With DFT-LDA, we obtain for GaS [R-3m] (+2.4% biaxial strain in the (0001) plane) a volume of 21.3 Å³/atom. In experiments on unstrained GaS (P63/mmc), the volume is 21.57 Å³/atom (diffraction). With DFT (PBE), we obtain for cubic Cs3Sb [Fm-3m] (+2.4% biaxial strain in the (110) plane, other dimensions held) (remark: without LO-TO splitting) a highest zone-center phonon frequency of 63 cm-1. With DFT (PBEsol), we obtain for ZnHfO$_3$ [No. 161] (remark: doubtful) a lattice constant c of 14.31 Å. With DFT (PBE), we obtain for MnFeCoPd [No. 38] (+3% biaxial strain in the (001) plane) a density of states within about 0.2 eV of the Fermi level of 0.839 states/eV per atom, a spin polarisation near the Fermi level of -60.16 %, a largest spin moment on one atom of 3.625 μB, an energy relative to the unstrained cell of 18.73 meV/atom and a mean in-plane stress, positive in tension of 7.048 GPa. Calculations on a two-dimensional (2D) nanosheet of SbVC$_2$ with DFT (r2SCAN) (remark: doubtful) yield an electron affinity of 5.39 eV. Calculations on ZrTiSi$_2$ [No. 10] (on the lattice of ZrTiGe2) with DFT (PBEsol) yield a mean distance to the nearest neighbour of 2.647 Å and a mean distance from the Si site to its 12 nearest neighbours of 2.926 Å. With MACE-MPA-0 (machine-learned potential), we obtain for Ta$_3$Nb$_3$C$_2$S$_4$ [No. 164] a volume of 14.5 Å³/atom. Calculations on Mg$_3$Zn$_5$O$_8$ [No. 156] (P3m1 order with 25% unlike pairs) with MACE-MPA-0 (machine-learned potential) yield a formation energy of -2.02 eV/atom. Calculations on Rb$_2$CdHfSe$_4$ [No. 187] (+1.5% biaxial strain in the (0001) plane) with DFT (PBE) yield a lattice constant a of 4.794 Å, a lattice constant c of 14.67 Å, a density of 4.422 g/cm³, a mean distance to the nearest neighbour of 2.795 Å, a shortest distance from Se to its first shell of neighbours of 2.525 Å and a longest distance from Se to its first shell of neighbours of 2.768 Å. Calculations on Pb$_2$ZrNbO$_6$ [No. 99] with DFT (PBE) yield a formation energy of -2.21 eV/atom. Calculations on delta-molybdenum mononitride [No. 186] (+1% uniaxial strain along [0001]) with DFT (PBE) yield a density of states within about 0.4 eV of the Fermi level of 0.419 states/eV per atom, an energy relative to the unstrained cell of 1.752 meV/atom and a uniaxial stress, positive in tension of 5.981 GPa. Calculations on bcc iron with optB88-vdW yield a net magnetic moment of 2.14 μB/atom. When it is measured, the saturation moment per atom is 2.2 μB (bcc, 0 K). Calculations on a two-dimensional (2D) nanosheet of tungsten dioxide with DFT (PBE) yield an ionization energy of 6.35 eV. With HSE03, we obtain for a two-dimensional (2D) nanosheet of W$_2$SSe$_3$ (remark: doubtful) an electron affinity of 3.45 eV. With MACE-MPA-0 (machine-learned potential), we obtain for GePb2C3 [P3m1] (remark: doubtful: it includes the strain energy of another functional's geometry) a formation energy of 0.95 eV/atom. With DFT-LDA, we obtain for Ti$_4$CN$_3$ [No. 65] a volume of 9.2 Å³/atom. With HSE06@PBE, we obtain for yttrium orthoaluminate [No. 140] a computed band gap of 5.50 eV. Calculations on Mg$_3$Zr$_2$O$_7$ [No. 36] (on the lattice of Mg3Ti2O7) with HSEsol yield a computed band gap of 6.00 eV. With DFT-LDA, we obtain for CoTi$_2$ [No. 225] a density of states within about 0.2 eV of the Fermi level of 0.914 states/eV per atom. With DFT (PBE), we obtain for SiGe [P3m1] (-0.5% uniaxial strain along [1-100]) a computed band gap of 0.41 eV. When Si0.5Ge0.5 (alloy, amorphous) is measured, the optical gap is 1.43 eV (film, hydrogenated a-Si,Ge:H, about 50 at.% Ge, magnetron sputtered, Tauc plot). Calculations on LiGaSiO4 [C2/m] (at 4 GPa) with PBE0@PBE yield a computed smallest direct gap of 6.439 eV. Calculations on HfSiC$_2$ [No. 160] with DFT (PBE) (remark: doubtful) yield a hole mass (harmonic mean over directions) of 1.145 m_e. With DFT (PBEsol), we obtain for Rh3Co7 [P3m1] a net magnetic moment of 1.23 μB/atom. Calculations on PdCrO$_2$ [No. 12] with DFT-LDA yield a volume of 10.3 Å³/atom.